[r2SCAN] CrS (chromium monosulfide) (space group P42/mmc): mean atomic volume = 20.2 Å³/atom [expt.: CrS (P63/mmc): volume = 14.81 Å³/atom (diffraction)]